Simulation summary

Formula  Symmetry  Case  Theory  Remark  Result  observed
Fe₆CoNi  P4/mmm, tetragonal  -  PET-OMat-S (machine-learned potential)  -  shear modulus (Hill average) 76.68 GPa; Young's modulus (Hill average) 198.9 GPa; elastic constant C11 290.9 GPa; elastic constant C12 68.15 GPa; elastic constant C13 133.8 GPa; elastic constant C33 215.4 GPa  -
Sc2InGaS6  P-6m2  -  MACE-MPA-0 (machine-learned potential)  -  shear modulus (Hill average) 20.53 GPa; Young's modulus (Hill average) 56.60 GPa; elastic constant C11 102.0 GPa; elastic constant C12 77.62 GPa; elastic constant C13 57.56 GPa; elastic constant C33 108.2 GPa  -
Cd₃HgZn₂Se₆  P3m1, trigonal  -  Stillinger-Weber (force field)  -  shear modulus (Hill average) 27.76 GPa; Young's modulus (Hill average) 71.75 GPa; elastic constant C11 103.8 GPa; elastic constant C12 41.42 GPa; elastic constant C13 34.39 GPa; elastic constant C33 92.57 GPa  -
AgTlSTe  P1, triclinic  -  PET-OMat-S (machine-learned potential)  -  shear modulus (Hill average) 12.73 GPa; Young's modulus (Hill average) 34.29 GPa; Poisson's ratio (Hill average) 0.346; longitudinal speed of sound in a polycrystal 2.930 km/s; transverse speed of sound in a polycrystal 1.421 km/s; elastic Debye temperature 151.2 K  -
HfTi₂MoSi₈  Pm, monoclinic  -  PET-OMAD-S (machine-learned potential)  -  shear modulus (Hill average) 84.86 GPa; Young's modulus (Hill average) 212.2 GPa; Poisson's ratio (Hill average) 0.250; longitudinal speed of sound in a polycrystal 6.664 km/s; transverse speed of sound in a polycrystal 3.845 km/s; elastic Debye temperature 523.1 K  -
ZnSiN₂  P3m1, trigonal  -  SevenNet-l3i5 (machine-learned potential)  -  shear modulus (Hill average) 79.78 GPa; Young's modulus (Hill average) 208.5 GPa; elastic constant C11 295.9 GPa; elastic constant C12 141.2 GPa; elastic constant C13 101.1 GPa; elastic constant C33 341.9 GPa  -
zinc-blende InSb  -  -  DFT-PBE  -  shear modulus (Hill average) 19.37 GPa; Young's modulus (Hill average) 49.52 GPa; elastic constant C11 54.34 GPa; elastic constant C12 28.61 GPa; elastic constant C44 25.49 GPa; Poisson's ratio (Hill average) 0.278  shear modulus 24.2 GPa (zincblende, isotropic polycrystal average), Young's modulus 61.9 GPa (zincblende, isotropic polycrystal average), C11 67.2 GPa (ZnS type, single crystal, adiabatic), C12 36.7 GPa (single crystal, 298 K, adiabatic), C44 30.2 GPa (cubic, single crystal, 298 K), Poisson's ratio 0.298 (isotropic average of measured elastic constants)
NiNaF3  Pm-3m  -  DFT-PBEsol  doubtful  shear modulus (Hill average) 31.80 GPa; Young's modulus (Hill average) 85.91 GPa; elastic constant C11 166.6 GPa; elastic constant C12 60.50 GPa; elastic constant C44 22.30 GPa; Poisson's ratio (Hill average) 0.351  -
AlSc₄N₅  I4/m, tetragonal  -  PET-OMat-S (machine-learned potential)  -  shear modulus (Hill average) 146.5 GPa; Young's modulus (Hill average) 353.5 GPa; elastic constant C11 382.9 GPa; elastic constant C12 112.3 GPa; elastic constant C13 112.5 GPa; elastic constant C33 364.6 GPa  -
Ga₂CS  P3m1, trigonal  -  PET-OMAD-S (machine-learned potential)  -  shear modulus (Hill average) 55.62 GPa; Young's modulus (Hill average) 138.2 GPa; elastic constant C11 210.7 GPa; elastic constant C12 62.44 GPa; elastic constant C13 30.18 GPa; elastic constant C33 155.7 GPa  -
SrCaRu₂O₆  P4/mmm, tetragonal  -  MACE-MPA-0 (machine-learned potential)  -  shear modulus (Hill average) 48.41 GPa; Young's modulus (Hill average) 132.8 GPa; elastic constant C11 229.0 GPa; elastic constant C12 146.0 GPa; elastic constant C13 138.8 GPa; elastic constant C33 241.5 GPa  -
Pb₂SnSe₄  Ama2, orthorhombic  -  MACE-MPA-0 (machine-learned potential)  -  shear modulus (Hill average) 9.84 GPa; Young's modulus (Hill average) 25.83 GPa; Poisson's ratio (Hill average) 0.313; longitudinal speed of sound in a polycrystal 2.360 km/s; transverse speed of sound in a polycrystal 1.232 km/s; elastic Debye temperature 130.5 K  -
Zn2AsI  R3m  -  DFT-PBEsol  -  shear modulus (Hill average) 13.10 GPa; Young's modulus (Hill average) 34.37 GPa; elastic constant C11 88.53 GPa; elastic constant C12 36.82 GPa; elastic constant C13 9.39 GPa  -
ZrMoCN  R3m, rhombohedral  -  MACE-MPA-0 (machine-learned potential)  -  shear modulus (Hill average) 100.7 GPa; Young's modulus (Hill average) 263.3 GPa; elastic constant C11 361.8 GPa; elastic constant C12 178.0 GPa; elastic constant C13 161.8 GPa; elastic constant C33 325.6 GPa  -
Y₂Sc₂GaN₅  R3m, rhombohedral  -  MACE-MPA-0 (machine-learned potential)  -  shear modulus (Hill average) 97.58 GPa; Young's modulus (Hill average) 247.4 GPa; elastic constant C11 328.2 GPa; elastic constant C12 115.3 GPa; elastic constant C13 90.23 GPa; elastic constant C33 351.2 GPa  -
MgGeN₂  R3̄m, rhombohedral  -  PET-MAD-S 1.6 (machine-learned potential)  -  shear modulus (Hill average) 155.2 GPa; Young's modulus (Hill average) 373.0 GPa; elastic constant C11 470.9 GPa; elastic constant C12 143.3 GPa; elastic constant C13 43.13 GPa; elastic constant C33 480.9 GPa  -
SrFeO₂  P4/mmm, tetragonal  -  CHGNet 0.3.0 (machine-learned potential)  -  shear modulus (Hill average) 39.54 GPa; Young's modulus (Hill average) 101.5 GPa; elastic constant C11 176.1 GPa; elastic constant C12 90.58 GPa; elastic constant C13 33.81 GPa; elastic constant C33 95.76 GPa  -
B2 HfPd  -  -  MACE-MPA-0 (machine-learned potential)  -  shear modulus (Hill average) 33.21 GPa; Young's modulus (Hill average) 92.18 GPa; elastic constant C11 163.1 GPa; elastic constant C12 124.2 GPa; elastic constant C44 47.51 GPa; Poisson's ratio (Hill average) 0.388  -
Al4NPAs2  Cm  -  PET-OMat-S (machine-learned potential)  -  shear modulus (Hill average) 49.06 GPa; Young's modulus (Hill average) 123.5 GPa; Poisson's ratio (Hill average) 0.259; Vickers hardness (empirical estimate) 7.408 GPa; longitudinal speed of sound in a polycrystal 6.733 km/s; transverse speed of sound in a polycrystal 3.842 km/s  -
Ga₃As₂Bi  I4̄m2, tetragonal  using the Ga₃P₂Bi cell parameters  DFT-PBE  -  shear modulus (Hill average) 29.94 GPa; Young's modulus (Hill average) 79.08 GPa; elastic constant C11 123.2 GPa; elastic constant C12 39.61 GPa; elastic constant C13 57.55 GPa; elastic constant C33 105.3 GPa  -
MgInCH  P4/mmm  -  SevenNet-l3i5 (machine-learned potential)  -  shear modulus (Hill average) 32.04 GPa; Young's modulus (Hill average) 83.35 GPa; elastic constant C11 121.9 GPa; elastic constant C12 7.53 GPa; elastic constant C13 52.50 GPa; elastic constant C33 211.0 GPa  -
Sr₄ScNbSe₈  C2/m, monoclinic  -  MACE-MPA-0 (machine-learned potential)  -  shear modulus (Hill average) 18.29 GPa; Young's modulus (Hill average) 48.47 GPa  -
CdMg₂SeTe₂  P3m1, trigonal  -  DFT-r2SCAN  -  shear modulus (Hill average) 14.91 GPa; Young's modulus (Hill average) 39.97 GPa; elastic constant C11 65.68 GPa; elastic constant C12 31.43 GPa; elastic constant C13 27.54 GPa  -
YLuAl₂O₆  R3, rhombohedral  -  MACE-MPA-0 (machine-learned potential)  -  shear modulus (Hill average) 93.15 GPa; Young's modulus (Hill average) 229.5 GPa; elastic constant C11 347.6 GPa; elastic constant C12 162.4 GPa; elastic constant C13 59.49 GPa; elastic constant C33 163.5 GPa  -